Simulation summary

PBE predicts that RuMo(11-20) [P-6m2, hexagonal] (film thickness 5.5 Å) has a work function of 4.3 eV. r2SCAN predicts that Mo2W(100) [Fmmm, orthorhombic] (film thickness 6.3 Å) has a work function of 4.0 eV. r2SCAN predicts that EuGe2-type CaSi2(11-20) (film thickness 15.5 Å) has a work function of 4.0 eV. PBEsol predicts that ζ-Nb4C3(11-20) (film thickness 7.8 Å) has a work function of 3.7 eV. WC gives CuBi(11-20) [P63/mmc, hexagonal] (film thickness 4.4 Å) a work function of 4.1 eV. PBEsol predicts that V3B4(100) [Immm, orthorhombic] (film thickness 7.4 Å) has a work function of 4.6 eV. PBEsol gives ordered TiSi0.5Ge0.5(100) [C2/m, monoclinic] (film thickness 6.5 Å) a work function of 3.7 eV. LDA predicts that CoYO3(11-20) [R-3c, rhombohedral] (film thickness 7.9 Å) has a work function of 5.4 eV. PBE gives CuCo(001) [P2/m, monoclinic] (film thickness 22.3 Å) a work function of 4.9 eV. PBE gives antimony at the tellurium position (3-fold site) in a sheet of GeBi2Te4 (1 out of 16) (remark: doubtful) a work function of 5.2 eV. PBEsol gives ZrN(10-10) [P63/mmc, hexagonal] (film thickness 5.5 Å) a work function of 2.8 eV. As measured, ZrN (Fm-3m) has a work function of 3.9 eV. r2SCAN+rVV10 predicts that YbSi(001) [Cmcm, orthorhombic] (film thickness 11.5 Å) has a work function of 3.5 eV. vdW-DF-C09 predicts that CoLaSi(100) [P4/nmm, tetragonal] (film thickness 6.1 Å) has a work function of 2.6 eV. As measured, CoLaSi (P4/nmm) has a work function of 2.7 eV. LDA predicts that Ir(001) (film thickness 5.8 Å) has a work function of 5.5 eV. Experimentally, the (001) surface of Ir (Fm-3m) has a work function of 5.67 eV (fcc, single crystal, (001) face). LDA gives Mn2BaSb2(101) [I4/mmm, tetragonal] (film thickness 8.4 Å) (remark: not the ground state) a work function of 3.4 eV. PBEsol gives phosphorus at the sulfur position in a sheet of ordered Hf0.5Ti0.5SSe (1 out of 12) a work function of 5.8 eV. PBEsol predicts that the (11-20) surface of Al2PSb [R3m] (6.2 Å film) (remark: doubtful) has a work function of 5.1 eV. PBEsol predicts that TaSiC2(11-20) [R3m, rhombohedral] (film thickness 8.0 Å) has a work function of 4.2 eV. optB86b-vdW gives a (001) film of CrB (about 9 Å thick, with Nb for the outermost Cr) a work function of 4.0 eV. r2SCAN gives Te(001) [Pm-3m, cubic] (film thickness 12.8 Å) a work function of 4.8 eV. When Te (P3121) is measured, the work function is 4.95 eV. PBE predicts that NiFe2(110) [I4/mmm, tetragonal] (film thickness 7.0 Å) has a work function of 4.4 eV. PBE predicts that a (001) thin film of NiSi (with a thickness of about 11 Å) has a work function of 4.5 eV. LDA gives the (110) surface of B2 CoFe [Pm-3m] (5.9 Å film) a work function of 5.0 eV. LDA gives TiSi2-type TiGe2(100) (film thickness 7.4 Å) a work function of 4.3 eV.